Calculated properties

IO₂F (iodyl fluoride) (Cc), +1% equibiaxial strain in (010)
functional: r²SCAN+D3(BJ)
remark: doubtful: it relaxed to a cell whose proportions differ from the given one's by over 8%; without LO-TO splitting
highest zone-center phonon frequency: 891 cm-1

FrPdS₂ (Cmcm)
functional: r²SCAN
remark: without LO-TO splitting
highest zone-center phonon frequency: 357 cm-1

Al₅N₂As₃ (Imm2), same cell size and shape as Ga₅N₂As₃
functional: PET-MAD-S 1.6 (machine-learned potential)
remark: without LO-TO splitting
highest zone-center phonon frequency: 678 cm-1

BaV₂PdO₈ (P3̄)
functional: GGA-PBEsol
remark: without LO-TO splitting
highest zone-center phonon frequency: 930 cm-1

1T-hafnium ditelluride (P3̄m1), under 0.5 GPa pressure
functional: HSE06+D3(BJ)
remark: without LO-TO splitting
highest zone-center phonon frequency: 201 cm-1

Si (silicon) (Ia3̄), under 3 GPa pressure
functional: GGA-PBEsol
remark: without LO-TO splitting
highest zone-center phonon frequency: 480 cm-1
experiment: Si (diamond cubic, Fd-3m) at ambient pressure: highest zone-centre phonon 520 cm⁻¹ (single crystal, micro-Raman)

Hf₂RhAg₃ (P4mm)
functional: r²SCAN
remark: without LO-TO splitting
highest zone-center phonon frequency: 175 cm-1

Be₂CdZn₃Te₆ (P3m1)
functional: PET-OMat-S (machine-learned potential)
remark: without LO-TO splitting
highest zone-center phonon frequency: 474 cm-1

TiRh7 (Fm-3m)
functional: SevenNet-l3i5 (machine-learned potential)
remark: without LO-TO splitting
highest zone-center phonon frequency: 242 cm-1

rutile GeO2 (P42/mnm), -2% uniaxial strain along [110]
functional: DFT-LDA
remark: without LO-TO splitting
highest zone-center phonon frequency: 868 cm-1
experiment: unstrained GeO2 (rutile, P42/mnm): highest zone-centre phonon 870 cm⁻¹ (single crystal, nonpolarized backscattering Raman)

InGaScP3 (P63mc)
functional: GGA-PBEsol
remark: without LO-TO splitting
highest zone-center phonon frequency: 381 cm-1

Sn₂SiGe₅ (Cm)
functional: GGA-PBEsol
remark: without LO-TO splitting
highest zone-center phonon frequency: 369 cm-1